compound & symmetry & system & expt. & functional & remark & result \\
\hline
Mg$_6$Y$_2$Zr & P6/mmm, No. 191 & neutral Mg-site vacancy, relative to the pure elements, supercell of 27 atoms & - & HSE06 hybrid DFT & doubtful: it includes the strain energy of another functional's geometry & energy of formation 1.45 eV \\
Ti$_8$In(001) slab & I4/mmm, No. 139 & d$_{slab}$ = 5.9 Å & - & r2SCAN meta-GGA & - & WF 3.79 eV \\
CdGaSbSe & R3m, No. 160 & Te substitutional on Sb, 1 out of 13 & - & r2SCAN meta-GGA & - & cell parameter a 4.331 Å; cell parameter along the c axis 21.45 Å; doped-site bond distance d$_{avg}$, averaged over the 4 nearest neighbours 2.791 Å; per-atom volume change ΔV/V$_0$ 0.713 % \\
TaRu$_3$Al$_2$ & P4/mmm, No. 123 & - & - & PET-MAD-S 1.6 (machine-learned potential) & - & elastic tensor component C$_{44}$ 101.1 GPa; VRH Poisson's ratio 0.259; polycrystalline longitudinal sound velocity 5.914 km s⁻¹; transverse elastic wave velocity in the polycrystal 3.374 km s⁻¹; Θ$_D$ (elastic) 460.9 K \\
SnHf2MoS8 & C2/m & - & - & r²SCAN+SOC & - & density of states within about 0.4 eV of the Fermi energy 0.376 states/eV per atom \\
MgV2Cl6 & C2/m & sheet, 2 layers & - & r²SCAN+D3(BJ) & not the ground state; doubtful & conduction-band effective mass 1.66 m₀ \\
Al$_6$AsSb$_5$ & C2, No. 5 & - & - & TPSS & - & direction-averaged hole mass m$_h$ (harmonic mean) 0.228 m₀ \\
MoPt$_2$ & Cmmm, No. 65 & - & MoPt2 (Immm): volume 14.77 Å³/atom (diffraction) & EAM (force field) & - & cell volume per atom 16.1 A^3/atom \\
In$_5$S$_7$ & C2/m, No. 12 & neutral S-site vacancy (site 1 of 4), S-rich environment, 36 atoms per supercell & - & r²SCAN+SOC & doubtful: it includes the strain energy of another functional's geometry & energy of formation 2.11 eV \\
La$_5$Rh$_2$Au & Fmmm, No. 69 & neutral antisite Au on the La sublattice (site 1 of 3), relative to the pure elements, supercell of 32 atoms & - & HSE06 hybrid DFT & doubtful: it includes the strain energy of another functional's geometry & energy of formation -1.75 eV \\
FeOBr & P2/c, No. 13 & - & - & vdW-DF-cx & - & computed width of the largest electronic gap close to E$_F$ 0.281 eV; computed E$_{gap}$ (HOMO-LUMO) 0.281 eV \\
Ta$_2$O$_5$ & Cmmm, No. 65 & Te substitutional on Ta, 12.5% Te doping & - & vdW-DF2 & doubtful & total spin moment m$_s$ of the cell 0.335 Bohr magnetons; largest single-site spin moment (m$_{max}$) 0.072 Bohr magnetons \\
tetragonal MnN & - & In substitutional on Mn, 1 out of 16 & - & PBEsol+DMFT & - & long-time d-shell moment in the paramagnet (maximum over sites) 3.859 Bohr magnetons; highest instantaneous on-site magnetic moment of the d electrons 4.014 Bohr magnetons \\
Cu$_4$Zn$_3$ & R$\bar{3}$, No. 148 & Cd substitutional on Zn, 1 out of 12 & - & r2SCAN meta-GGA & - & density of states within about 0.4 eV of the Fermi energy 0.265 states/eV per atom \\
Ti$_2$ZrMoC$_4$ & R3m, No. 160 & neutral antisite Mo on the Zr sublattice, 32-atom supercell & - & HISS & - & density of states within about 0.4 eV of the Fermi energy 0.200 states/eV per atom \\
Al$_2$GaB$_3$N$_6$(10$\bar{1}$0) slab & P31m, No. 157 & d$_{slab}$ = 12.8 Å & - & DFT (PBEsol) & - & E$_{vac}$ − E$_{VBM}$ 4.91 eV \\
Ir$_3$Si$_2$ & P$\bar{3}$m1, No. 164 & Cu substitutional on Ir (11-fold site), 1 out of 18 & - & DFT-LDA & - & density of states within about 0.4 eV of the Fermi energy 0.235 states/eV per atom \\
TiTa2C2 & C2/c & - & - & HSE06 hybrid DFT & - & computed E$_{gap}$ 0.00 eV \\
CaCd$_2$P$_2$ & P$\bar{3}$m1, No. 164 & S substitutional on P, 25% S doping & undoped CaCd2P2 (P-3m1): band gap 1.58 eV (powder, photoluminescence) & DFT (PBEsol) & - & computed width of the largest electronic gap close to E$_F$ 0.222 eV; computed E$_{gap}$ (HOMO-LUMO) 0.000 eV \\
MAX-phase Ti$_2$GaN & - & C substitutional on N, 25% C doping & - & r2SCAN meta-GGA & - & density of states within about 0.4 eV of the Fermi energy 0.406 states/eV per atom \\
Pt$_4$NiCuAl$_9$ & Cm, No. 8 & neutral Al-site vacancy (site 1 of 9), 45-atom supercell & - & vdW-DF2 & - & density of states within about 0.4 eV of the Fermi energy 0.451 states/eV per atom \\
Ni$_4$AgIn & F$\bar{4}$3m, No. 216 & Au substitutional on Ag, 1 out of 4 & - & r²SCAN+SOC & not the ground state; doubtful & density of states within about 0.4 eV of the Fermi energy 0.997 states/eV per atom \\
SrHfIr2Al & I-4m2 & (100) surface, 8.5 Å film & - & HSE06 hybrid DFT & - & computed E$_{gap}$ 0.00 eV \\
IrRh$_2$In$_4$(10$\bar{1}$1) slab & R$\bar{3}$m, No. 166 & d$_{slab}$ = 11.5 Å & - & r2SCAN meta-GGA & - & WF 4.19 eV \\